DFT results

When TiZrVN<sub>3</sub> (space group I4mm, no. 107) is calculated with RPBE (remark: doubtful: it includes the strain energy of another functional's geometry), the enthalpy of formation is -1.44 eV atom⁻¹.
In the lab, unstrained PbTe (Fm-3m) shows a volume of 33.60 Å³/atom (diffraction). When rocksalt lead monotelluride (space group Fm-3m, no. 225) ((001) in-plane biaxial strain of +2.25%) is calculated with GFN1-xTB (tight binding), the volume is 31.6 Å3/atom.
When Y<sub>4</sub>SbP<sub>3</sub> (space group Pm-3m, no. 221) is calculated with PET-OMAD-S (machine-learned potential), the enthalpy of formation is -1.48 eV atom⁻¹.
We ran PBEsol on rocksalt lead monosulfide (remark: doubtful) and found that its Γ-point frequency of the computational cell's topmost phonon branch is 120.5 cm-1.
When AlInScN<sub>3</sub> (space group P3m1, no. 156) is calculated with HSEsol, the calculated bandgap energy is 2.87 eV.
We ran PET-OMAD-S (machine-learned potential) on RuB<sub>2</sub> (ruthenium diboride) (space group Fddd, no. 70) and found that its enthalpy of formation is -0.20 eV atom⁻¹.
We ran PBEsol on Cu<sub>3</sub>Pt (space group Pm-3m, no. 221) (remark: without LO-TO splitting) and found that its highest-frequency Γ mode without LO–TO splitting is 240 cm-1.
We ran MACE-MPA-0 (machine-learned potential) on TiZrN<sub>2</sub> (space group P-6m2, no. 187) and found that its min. optical phonon freq. at Γ (imag. as negative) is 190.1 cm-1.
In the lab, SrF2 (Fm-3m) shows a Poisson's ratio of 0.29 (cubic, 293 K, polycrystal average from single-crystal data), a longitudinal speed of sound of 5.228 km/s (260 K, Hill average of single-crystal elastic constants), a transverse speed of sound of 2.857 km/s (fluorite, 298 K, Hill average of single-crystal constants, ultrasonic pulse) and a Debye temperature of 380 K. We ran PBEsol on cubic SrF2 (space group Fm-3m) and found that its Hill-averaged Poisson ratio is 0.297, its v<sub>L</sub> (polycrystal) is 5.241 km/s, its speed of sound (shear waves, polycrystal) is 2.814 km/s and its elastic-constant Debye temperature T<sub>D</sub> is 371.4 K.
When K4ZnAs2 (space group R-3m, no. 166) is calculated with PET-MAD-S 1.6 (machine-learned potential) (remark: without LO-TO splitting), the highest-frequency Γ mode without LO–TO splitting is 334 cm-1.
When MoTiC (space group I-4m2, no. 119) is calculated with PBEsol, the basal-plane resistivity scaling figure of merit (ρ<sub>0λ</sub>) is 14.03 10⁻¹⁶ Ω m², the ρ × λ parallel to the c axis is 16.52 10⁻¹⁶ Ω m², the Hill-averaged Poisson ratio is 0.290, the v<sub>L</sub> (polycrystal) is 7.152 km/s, the speed of sound (shear waves, polycrystal) is 3.888 km/s and the elastic-constant Debye temperature T<sub>D</sub> is 554.5 K.
We ran r²SCAN on Mo<sub>2</sub>CAl (space group P-6m2, no. 187) and found that its min. optical phonon freq. at Γ (imag. as negative) is 181.6 cm-1, its basal-plane resistivity due to electron-phonon scattering at 300 K is 21.37 μΩ·cm, its phonon-limited resistivity along the c axis at 300 K is 99.44 μΩ·cm, its EPC constant λ is 0.552 and its electron mean free path λ (300 K) is 4.352 nm.